Ba₃Ti₂PbO₉ (Amm2), neutral vacancy on the Ba sublattice (site 1 of 2), 30-atom host supercell / PBEsol (remark: doubtful: the moment doesn't fit the electron count, so bands are partly filled on this k-mesh) / total magnetization of the cell 1.354 μ_B / maximum atom-resolved spin moment 0.160 μ_B
La4Zr3TiSi4 (I-42m) / vdW-DF2 / density of electronic states g(E) within roughly 0.4 eV on either side of the Fermi level 1.231 states/eV per atom
TaNO (C2/m) / optB88-vdW (remark: doubtful: it includes the strain energy of another functional's geometry) / enthalpy of formation -2.27 eV atom⁻¹
A15 Mo₃Ge, Ge-site Sb, substitution level 1/8 / r2SCAN / lattice parameter a 4.955 Å / average bond length at the dopant site (12 nearest neighbors) 2.821 Å / relative change in volume per atom 1.269 %
La₂AgGa₁₀ (C2/m) / r2SCAN / shortest interatomic distance 2.451 Å
rhombohedral BaTiO3 (R3m), Cr substituting for Ti, 7.14% Cr / r2SCAN (remark: doubtful: the run may have ended in a false, metastable or unconverged electronic or spin state) / theoretical largest gap near EF 1.785 eV / theoretical gap between the highest occupied and lowest unoccupied levels 0.000 eV [experiment: undoped BaTiO3 (tetragonal, P4mm): band gap 3.2 eV (approximate)]
Sc₃PdO, (100)-oriented film, slab thickness of about 9 Å, surface indexed in the ordered cell / HSE06 / density of electronic states g(E) within roughly 0.2 eV on either side of the Fermi level 0.544 states/eV per atom
Fe₃Sn, (101̄0)-oriented film, with a thickness of about 9 Å / MS-PBEl / total magnetic moment per atom 1.81 Bohr magnetons per atom
Y₄ScSe₄ (I4/m) / SevenNet-l3i5 (machine-learned potential) / lowest zone-centre optic mode frequency (negative when imaginary) 44.58 cm^-1
BaMgAu2Zn (I-4m2), (100) surface, 6.5 Å film / r2SCAN / surface energy per unit area 0.77 J/m2
ordered In₀.₇₅Ga₀.₂₅Se₀.₂₅S₀.₇₅ (Pm), In-site Pb (next to 1 In and 3 S), substitution level 1/12 / optB88-vdW (remark: doubtful: it includes the strain energy of another functional's geometry) / substitution energy E_sub 1.05 eV
TaNb₂Cd₂ (I4/mmm) / LAK / density of electronic states g(E) within roughly 0.4 eV on either side of the Fermi level 0.585 states/eV per atom
ordered Ge₀.₃₇₅Si₀.₆₂₅ (I4̄2m), Ge-site Al (site 1 of 2), substitution level 1/24 / optB88-vdW / theoretical largest gap near EF 0.512 eV / theoretical gap between the highest occupied and lowest unoccupied levels 0.000 eV
TaTi₄C₅ (001) (I4/m), 8.7 Å slab / MS-B86bl / density of electronic states g(E) within roughly 0.2 eV on either side of the Fermi level 0.203 states/eV per atom
Sn3Ge11 (R3m), neutral Ge vacancy (site 7 of 11), 42-atom cell, Ge-rich / PBEsol / E_f 0.97 eV
NiGaF6 (R-3) / optB88-vdW / density of electronic states g(E) within roughly 0.4 eV on either side of the Fermi level 0.329 states/eV per atom / spin polarization ratio near the Fermi energy 93.72 % / maximum atom-resolved spin moment 0.803 μ_B
CePdAl3 (I4mm), (100) surface, 6.4 Å film / PBEsol / workfunction 4.04 eV
wurtzite-derived Mg₂SbN₃ (100), 15.4 Å slab / HSE06 / theoretical band-gap energy 2.74 eV
Ga₂GeSe (I4̄2d) / r2SCAN / average volume per atom 23.8 Å³/atom
Pb₇Se₆Te (P1̄), neutral vacancy on the Se sublattice (site 2 of 3), 28-site supercell, all Δμ = 0 relative to the elemental phases / r2SCAN / E_f 2.53 eV
Zr3RhN (Cmcm) / PBEsol / density of electronic states g(E) within roughly 0.2 eV on either side of the Fermi level 0.619 states/eV per atom / Voigt–Reuss–Hill shear modulus 77.11 GPa / polycrystalline Young's modulus (Hill) 201.9 GPa / νH 0.309 / longitudinal sound velocity vl (polycrystalline) 5.938 km/s / polycrystalline transverse sound velocity 3.121 km/s
FeIrPt₆ (100) (I4/mmm), 7.7 Å slab / r2SCAN / density of electronic states g(E) within roughly 0.2 eV on either side of the Fermi level 0.988 states/eV per atom / spin polarization ratio near the Fermi energy 1.33 % / maximum atom-resolved spin moment 3.587 μ_B
CaGa2SiN4 (I-42m), (100) surface, 7.4 Å film / HISS+SOC / theoretical band-gap energy 1.67 eV
titanium aluminide (101̄1) (R3̄m), 10.0 Å slab / HSE06 / theoretical band-gap energy 0.00 eV [experiment: bulk TiAl (P4/mmm): band gap 0 eV (metallic, no gap)]